Computed values

NbWMo4 (space group Cmm2) by GGA-PBEsol => density of states N(E) averaged over approximately EF ± 0.2 eV 0.517 states/eV per atom, arithmetic mean of the Voigt and Reuss shear moduli 118.4 GPa, Young's modulus E in the Hill approximation 309.5 GPa, νH 0.307, aggregate compressional wave velocity VP 6.048 km/s, vt (polycrystal) 3.190 km/s
B2Al2NP3 (space group C2) by vdW-DF3-opt2 => V/N 13.4 A^3/atom
CaAuP (space group Amm2) by GGA-PBEsol => computed VBM–CBM gap 0.00 eV
WAg3 (space group Pmmm) by SG4 (remark: without LO-TO splitting) => highest phonon wavenumber at q = 0 (without LO–TO splitting) 188 cm-1
L10 NiFe (space group P4/mmm), +1% biaxial strain in the (110) plane by r2SCAN meta-GGA => unit-cell edge length a 2.510 Å, c-axis length 3.562 Å, ρ 8.474 g cm⁻³, avg. NN distance rNN 2.499 Å, minimum first-shell distance around Ni 2.499 Å, longest center-to-vertex distance in the Ni coordination polyhedron 2.530 Å; vs measured: unstrained NiFe (tetrataenite, P4/mmm): a = 2.533, c = 3.582 Å (X-ray diffraction), density = 8.275 g/cm³ (calculated from cell)
Rb2SF4Br2 (space group I4/mmm) by vdW-DF3-opt2 => ΔHf -1.85 eV/atom
BeOsGe (space group I4mm), on the lattice of BeOsSi by TM => computed smallest valence-to-conduction band gap at the same k-point 1.503 eV
V2Fe (space group P-3m1), on the lattice of V2Ru by HSE06 hybrid DFT => density of states N(E) averaged over approximately EF ± 0.2 eV 0.247 states/eV per atom
ZrRuBr6 (space group P31m) by r2SCAN+rVV10 => me* 1.73 m_0
LaIrZn (space group P-6m2) by GGA-PBEsol => single-crystal elastic constant C44 28.13 GPa
FeB-type HfSi (space group Pnma), +3.38% shear strain between [010] and [100] by GGA-PBEsol => density of states N(E) averaged over approximately EF ± 0.2 eV 0.224 states/eV per atom, total energy per atom referenced to zero strain 9.349 meV/atom, shear stress component 5.312 GPa
Ag2GaAl2 (space group P2/m) by r2SCAN meta-GGA => mean Ag-site bond distance (CN = 13) 3.035 Å
Sc4RhIn (space group P4/mmm), on the lattice of Hf4RhIn by r2SCAN meta-GGA (remark: without LO-TO splitting) => highest phonon wavenumber at q = 0 (without LO–TO splitting) 282 cm-1
Hf4GeC3 (space group Pm-3m) by PET-OMAD-S (machine-learned potential) => arithmetic mean of the Voigt and Reuss shear moduli 117.2 GPa, Young's modulus E in the Hill approximation 300.3 GPa, largest normal-mode wavenumber at the simulation cell's Brillouin-zone center 447.0 cm-1, formation energy referenced to the Fm-3m phases of HfC and HfGe 393.7 meV/atom, νH 0.281, aggregate compressional wave velocity VP 5.640 km/s
Na3In3SeS5 (space group P31m), at 1.5 GPa by r2SCAN meta-GGA => V/N 21.1 A^3/atom
Mg2ZnS2Se (space group Cmc2_1) by r2SCAN meta-GGA => hole effective mass (harmonic mean over directions) 0.664 m_0
B3N2As (space group C222) by r2SCAN meta-GGA => V/N 8.3 A^3/atom
ZnGeAsSb (space group Cc) by GGA-PBEsol => V/N 25.1 A^3/atom
Mg2SeBr2 (space group P-3m1) by r2SCAN+D4 => computed VBM–CBM gap 3.68 eV
CaLa2Ru (space group P4/mmm) by PET-OMat-S (machine-learned potential) (remark: without LO-TO splitting) => highest phonon wavenumber at q = 0 (without LO–TO splitting) 132 cm-1
HfSe2Br2 (space group C2/m) by rVV10 => ΔHf -1.20 eV/atom
YGaSe2 (space group Pm) by PBEsol+SOC => computed smallest valence-to-conduction band gap at the same k-point 0.583 eV
YScIn2N4 (space group R-3m), at 15 GPa by GGA-PBEsol => V/N 11.7 A^3/atom
ordered Hg0.75Mg0.25S (space group P-43m) by r2SCAN meta-GGA => V/N 25.1 A^3/atom
NiCuN (space group P4/nmm), at 12 GPa by r2SCAN meta-GGA => density of states N(E) averaged over approximately EF ± 0.2 eV 0.441 states/eV per atom
Cu2Ga2STe3 (space group C2), +1.8% shear strain between [100] and [010] by HSE06 hybrid DFT => avg. NN distance rNN 2.433 Å, minimum first-shell distance around Cu 2.319 Å, longest center-to-vertex distance in the Cu coordination polyhedron 2.647 Å
MgRuIrGe (space group F-43m) by TM => density of states N(E) averaged over approximately EF ± 0.2 eV 0.369 states/eV per atom, mean carrier speed at the Fermi energy 6.843 10⁵ m/s
Ca2Cu2AsSb (space group P-6m2), -2.4% biaxial strain in the (10-10) plane by MS-PBEl => V/N 21.3 A^3/atom
AgCd2GaSe4 (space group I-42m) by GGA-PBEsol => bulk modulus 56 GPa
Cd5MgS4TeSe (space group Pm) by PET-OMAD-S (machine-learned potential) => ΔHf -0.67 eV/atom
InN (space group F-43m) by PBEsol+D3(BJ) (remark: without LO-TO splitting) => highest phonon wavenumber at q = 0 (without LO–TO splitting) 470 cm-1; vs measured: InN (F-43m): highest zone-centre phonon = 457 cm⁻¹ (film, Raman scattering)
ordered Hf0.25Zr0.75WN (space group I4mm) by OFR2 => V/N 13.3 A^3/atom